Sr4Au2AsP (space group P2/m) / HISS / calculated band gap: 0.87 eV
Ga4Al2P3As3 (space group P-4m2), +1.5% uniaxial strain along [100] / DD-RSH-CAM / calculated band gap: 1.93 eV
ScInW2N6 (space group Pm, no. 6), -3% (100) biaxial strain / HSE06 / calculated band gap: 2.44 eV
L12 NbRu3, +1% uniaxial strain parallel to [001] / SCAN / calculated band gap: 0.00 eV [measured: unstrained NbRu3 (phase not stated): band gap = 0 eV (a metal, no gap)]
La2TaVO8 (space group I-4m2, no. 119) / WC / calculated band gap: 3.51 eV
MgCu4Al (space group F-43m, no. 216) / HSE06 / calculated band gap: 0.00 eV
blue gold (AuIn2), +1.5% uniaxial strain parallel to [110] / HSE06 / calculated band gap: 0.00 eV [measured: unstrained AuIn2 (Fm-3m): band gap = 0 eV (a metal, no gap)]
VMnAl2 (space group F-43m, no. 216), -2% uniaxial strain parallel to [110] / HSE06 (remark: doubtful: the k-points may have missed a band edge, or a crossing of bands) / calculated band gap: 0.26 eV
SnCdSeTe (space group P63mc, no. 186), lattice fixed to that of SnZnSeTe / RS-DDH / calculated band gap: 0.71 eV
Pd5In (space group R32, no. 155), lattice fixed to that of Ag5In / LDA / calculated band gap: 0.00 eV
calcium silicon nitride (space group Cmce, no. 64) / r²SCAN0 / calculated band gap: 4.40 eV [measured: CaSiN2 (orthorhombic, Pbca): optical gap = 4.16 eV (approximate value, diffuse reflection spectrum)]
kesterite copper zinc tin sulphide, -2.4% (001) biaxial strain / r2SCAN / calculated band gap: 0.53 eV
ZrTiZn2Si4 (space group P4mm), on the lattice of ZrTiCu2Si4 / HSE06 / calculated band gap: 0.00 eV
alpha-zinc pyrovanadate, -1% uniaxial strain parallel to [001] / r2SCAN / calculated band gap: 2.78 eV
Sc2CuAgSe4 (space group Cm, no. 8) / DD-RSH-CAM / calculated band gap: 2.18 eV
zirconium monotelluride (space group P4/nmm, no. 129) / HISS / calculated band gap: 0.00 eV